DFT results

Formula, Space group, Case, Theory, Remark, Result, experimental value
BaGe2Se4Sr, P2/m, -, optB88-vdW, -, formation energy -1.26 eV/atom, -
Cr4TaW4, I4/mmm, "biaxial ε_∥ = +2%, (001) plane", r2SCAN meta-GGA, -, cell parameter a 9.334 Å; unit-cell edge length c 3.010 Å; ρ 14.23 g/cm3; average distance from each atom to its closest neighbor 2.619 Å; smallest first-neighbour distance of tantalum 2.708 Å; longest center-to-vertex distance in the Ta coordination polyhedron 3.054 Å, -
MgS2Zn, P3m1, -, DFT (PBEsol), -, formation energy -1.10 eV/atom, -
Ag2NbTa3W2, Pmm2, P = 12 GPa, DFT (PBEsol), -, V/N 16.1 Å³ per atom, -
CoGeHf, Pnma, "biaxial ε_∥ = +4.5%, (010) plane", AM05, -, density of electronic states g(E) within roughly 0.4 eV on either side of the Fermi level 0.752 states/eV per atom, -
C4H12Cl2PtS2, P21/c, -, rVV10, -, theoretical lowest direct bandgap 2.325 eV, -
AuGaHg2S4, I-42m, -, vdW-DF3-opt2, doubtful: it includes the strain energy of another functional's geometry, formation energy -0.30 eV/atom, -
SSeSn, Pm, -, r2SCAN meta-GGA, doubtful: it includes the strain energy of another functional's geometry, formation energy -0.47 eV/atom, -
INaO2, C2/c, -, DFT (PBEsol), doubtful, average high-frequency dielectric constant 5.401; mean long-wavelength refractive index 2.324, -
TiSn3S8, R-3m, -2% biaxial strain in the (11-20) plane, MACE-MPA-0 (machine-learned potential), -, V/N 22.3 Å³ per atom, -
Ag3Bi2KRb2, R-3m, -, HSE06 hybrid DFT, -, theoretical energy gap 1.52 eV, -
VZr8, I4/mmm, -, BEEF-vdW, not the ground state; doubtful, density of electronic states g(E) within roughly 0.2 eV on either side of the Fermi level 1.656 states/eV per atom, -
double perovskite Ba2FeMoO6, Fm-3m, "-2.4% biaxial strain in the (110) plane, other dimensions held", SOGGA, -, density of electronic states g(E) within roughly 0.2 eV on either side of the Fermi level 0.173 states/eV per atom; spin polarisation in the vicinity of the Fermi level -99.44 %; largest on-site spin moment 3.690 μB, "unstrained Ba2FeMoO6 (Fm-3m): ordered moment 4.1 μB (for Fe, 10 K, neutron powder diffraction)"
Au3Cd4, Immm, -, r2SCAN meta-GGA, -, formation energy -0.17 eV/atom, -
Sb4Te3, R-3m, "biaxial ε_∥ = -2.25%, (0001) plane", DFT-LDA, -, theoretical energy gap 0.00 eV, -
Co2Cr2Nb3V, Cmcm, -, r²SCAN+rVV10, -, V/N 13.6 Å³ per atom, -